Formula; Symmetry; System; Theory; Remark; Result; expt.
BaMgTe2O7; Ama2; -; DFT (r2SCAN); -; "a-axis lattice constant 5.572 angstrom; cell length b 15.26 angstrom; cell length c 7.308 angstrom; mass per unit volume 5.653 g/cc; average nearest-neighbor distance ⟨dNN⟩ 1.989 angstrom; d_min(O–first shell) 1.852 angstrom"; a = 5.558, b = 15.215, c = 7.307 Å (296 K, diffraction, on the paper's own axes)
PbSiC2; P3m1; on the lattice of SnSiC2; DFT (PBE); -; "average nearest-neighbor distance ⟨dNN⟩ 1.972 angstrom; avg. NN distance at the Pb site (4 neighbors) 2.161 angstrom"; -
BiSbSe3; R3m, #160; -; PET-OMat-S+D3(BJ) (machine-learned potential); -; "elastic modulus C44 22.01 GPa; Poisson's ratio (Voigt–Reuss–Hill average) 0.288"; -
rock-salt NaI; -; uniaxial strain ε = -3% along [111]; DFT (PBEsol); doubtful; minimum optical phonon frequency ω_min at the Γ point (imaginary modes negative) 128.0 cm^-1; -
alpha-GeTe; R3m; +0.75% biaxial strain in the (0001) plane; HSE06@PBE; -; computed direct gap Eg,dir 0.754 eV; -
NbSe2 (niobium selenide); -; ultrathin sheet, +2.4% in-plane biaxial strain; DFT (PBEsol); -; workfunction 5.66 eV; -
CuPt-ordered Ga2AsSb; R3m, #160; (0001)-plane biaxial strain: -2.25%; DFT (r2SCAN); -; "a-axis lattice constant 4.084 angstrom; cell length c 20.69 angstrom; mass per unit volume 5.602 g/cc; average nearest-neighbor distance ⟨dNN⟩ 2.487 angstrom; d_min(Ga–first shell) 2.448 angstrom; longest Ga bond length in the first coordination shell 2.651 angstrom"; -
YAl3Ga2N6 (yttrium aluminum gallium nitride); P3m1, #156; (0001)-plane biaxial strain: -3.6%, cell clamped out of plane; PET-OMat-S (machine-learned potential); -; "E(ε) − E(0) 45.40 meV atom⁻¹; ⟨σ∥⟩ (tension positive) -21.95 GPa"; -